sodium peroxide (NaO) (space group P4₂/mmc) | PBE | average volume per atom 16.6 Å³/atom [expt.: NaO (P-62m): volume 12.40 Å³/atom (diffraction)]
BiGaO₄ (space group P3₁21) | RPBE+D3 | calculated E_g (direct) 1.157 eV